Crystal & Symmetry & System & Theory & Formation energy [eV/atom] & expt. \\
\hline
Cm$_2$Mo$_3$Si$_4$ & #14 & - & r2SCAN & -0.58 & - \\
Ag$_4$Ca$_4$Cd & #139 & - & r2SCAN & -0.29 & - \\
CrLiTe$_2$ & #164 & - & r2SCAN & -0.75 & - \\
La3Ti4O12 & Im-3 & - & PBE & -3.25 & - \\
LiVO(PO4) & P1 & - & r2SCAN+U & -2.57 & - \\
As4TeSe5 & P1 & - & r2SCAN & -0.09 & - \\
BaLiO$_9$P$_3$ & #146 & - & r2SCAN & -2.61 & - \\
BiCuTeBr2 & P-3m1 & - & HSEsol & -0.48 & - \\
PbS & #107 & - & PBE & -0.36 & PbS (galena, Fm-3m): formation enthalpy -100.42 kJ/mol (298 K) \\
VRuRhZn & F-43m & - & r2SCAN & -0.45 & - \\
B$_2$F$_2$KLiO$_3$ & #155 & - & r2SCAN & -2.75 & - \\
BiO$_4$Ta & #15 & - & r2SCAN & -2.39 & - \\
BSc & #221 & - & r2SCAN & -0.01 & - \\
NaCl-type NTh & - & - & r2SCANh & -1.74 & formation enthalpy -93.5 kcal/mol (single crystal, 298 K) \\
F$_4$Rb$_2$RuS & #123 & - & r2SCAN+rVV10 & -2.07 & - \\
CoLi$_2$S$_2$ & #119 & - & r2SCAN+rVV10 & -0.93 & - \\
CeHg$_2$ & #191 & - & r2SCAN & -0.51 & - \\
Br$_3$Mn & #167 & - & r2SCAN+U & -0.81 & - \\
BLiMgO$_3$ & #174 & - & r2SCAN & -2.71 & - \\
Nb$_2$O$_6$SrTa$_2$ & #123 & - & r2SCAN & -2.66 & - \\
Gd$_4$S$_4$SeTe & #10 & - & r2SCAN+D3 & -2.20 & - \\
Cl$_4$CuRb$_2$ & #64 & - & r2SCAN & -1.64 & - \\
FN$_3$SZr$_3$ & #63 & - & r2SCAN & -2.18 & - \\
AlCuS$_2$ & #186 & - & r2SCAN & -0.83 & - \\
Cl$_6$CrRb$_2$ & #225 & - & r2SCAN+U+rVV10 & -1.65 & - \\
Cu$_2$LiO$_3$ & #12 & - & r2SCAN & -1.07 & - \\
Cu$_4$Ti & #62 & - & r2SCAN & -0.09 & formation enthalpy -27.65 kJ/mol (calorimetry) \\
Ni$_4$RbSi$_2$ & #166 & treated as non-magnetic & r2SCAN & -0.26 & - \\
Be3BC & R-3m & - & r2SCAN & -0.09 & - \\
Li$_3$O$_3$Sc & #221 & - & r2SCAN & -2.62 & - \\
F$_6$HgNiRb$_2$ & #225 & - & r2SCAN+U & -2.42 & - \\
KAlTe2 & P21/c & - & r2SCAN+rVV10 & -0.93 & - \\